Simulation summary

Q: What does GGA-PBEsol give for Y6Co4NiPd (I4/mmm) (-1.2% uniaxial strain along [100])?
A: The V/N is 18 Å^3/atom.

Q: What does MACE-MPA-0 (machine-learned potential) give for tetragonal Rb2CdZrO4 (I-4)?
A: The V/N is 21 Å^3/atom.

Q: What does r2SCAN+D3(BJ)-ATM+SOC give for hexagonal V4ZnAlN2 (P-6m2)?
A: The V/N is 11 Å^3/atom.

Task: estimate the GGA-PBEsol result for tetragonal Ba2PdH4 (I4/mmm).
Answer: V/N 17 Å^3/atom

Task: estimate the GGA-PBEsol result for C40 WSi2.
Answer: V/N 13 Å^3/atom
As measured, WSi2 (I4/mmm) has a volume of 13.48 Å³/atom (diffraction).

Q: What does GGA-PBEsol give for zincblende MgTe?
A: The V/N is 33 Å^3/atom.
Measurements on MgTe (P63mc) find a volume of 32.42 Å³/atom (diffraction).

Task: estimate the PET-OMAD-S (machine-learned potential) result for tetragonal BeCu2GeS4 (I-42m).
Answer: V/N 17 Å^3/atom

Task: estimate the GGA-PBEsol result for cubic MnIrCoSi (F-43m) (pressure: 12 GPa).
Answer: V/N 12 Å^3/atom

Q: What does MACE-MPA-0 (machine-learned potential) give for trigonal Ga3BN3As (P3m1)?
A: The V/N is 12 Å^3/atom.

Task: estimate the SOGGA result for CuGa3Sb2Te2 (P-4m2).
Answer: V/N 27 Å^3/atom

Task: estimate the r2SCAN+D3(BJ)-ATM result for tetragonal Li4OI2 (I4/mmm).
Answer: V/N 18 Å^3/atom

Q: What does HISS give for tetragonal Rb2ZnCl2Br2 (I4/mmm)?
A: The V/N is 30 Å^3/atom.

Task: estimate the SG4 result for orthorhombic SrIrGe3 (Fmm2).
Answer: V/N 20 Å^3/atom

Task: estimate the r²SCAN result for rhombohedral CaVSb2 (R3m).
Answer: V/N 26 Å^3/atom

Q: What does rVV10 give for tetragonal Ca2HgNP (P4/mmm)?
A: The V/N is 21 Å^3/atom.

Task: estimate the HSE06+D3 result for monoclinic SeOF2 (P21/m).
Answer: V/N 17 Å^3/atom
Experimentally, SeOF2 (Pca21) has a volume of 16.44 Å³/atom (diffraction).

Task: estimate the r²SCAN result for MgAs2 (I4122) (at 3 GPa).
Answer: V/N 23 Å^3/atom

Q: What does r²SCAN give for tetragonal NaK2I3 (I4/mmm)?
A: The V/N is 41 Å^3/atom.

Q: What does r2SCAN+D3(BJ)-ATM give for tetragonal TiSn2 (I4/mcm)?
A: The V/N is 22 Å^3/atom.

Q: What does GGA-PBEsol give for tetragonal MgCd2HgS4 (I-42m) ((001) plane strained biaxially by -0.5%)?
A: The V/N is 24 Å^3/atom.

Task: estimate the N12 result for tetragonal SrMg2H6 (P4/mmm).
Answer: V/N 12 Å^3/atom

Q: What does r2SCAN+rVV10 give for hexagonal SnWS2Se2 (P-6m2)?
A: The V/N is 22 Å^3/atom.

Task: estimate the MACE-MPA-0 (machine-learned potential) result for rutile TiO2 (P42/mnm).
Answer: V/N 11 Å^3/atom
Experiment gives TiO2 (P42/mnm) a volume of 10.39 Å³/atom (diffraction).

Q: What does PET-MAD-S 1.6 (machine-learned potential) give for orthorhombic CaHN (Pnma)?
A: The V/N is 11 Å^3/atom.

Task: estimate the HSE result for trigonal In2Ga4PSb5 (P3m1).
Answer: V/N 29 Å^3/atom

Q: What does GFN1-xTB (tight binding) give for cubic Ga3AlN4 (P-43m) ((001) plane strained biaxially by +0.8%)?
A: The V/N is 13 Å^3/atom.

Task: estimate the PET-MAD-S 1.6 (machine-learned potential) result for orthorhombic HfVGa (Imma).
Answer: V/N 17 Å^3/atom

Q: What does HSE12s give for monoclinic Ga2AlN2Sb (Cm)?
A: The V/N is 15 Å^3/atom.

Task: estimate the SevenNet-0 (machine-learned potential) result for trigonal CsInTe (P3m1).
Answer: V/N 48 Å^3/atom

Q: What does HSE give for MgHfAg4 (Cmmm)?
A: The V/N is 18 Å^3/atom.

Q: What does SCAN+rVV10 give for In2Ga5P3As4 (R3m)?
A: The V/N is 23 Å^3/atom.

Task: estimate the rSCAN result for ZrPtPdIn (F-43m).
Answer: V/N 18 Å^3/atom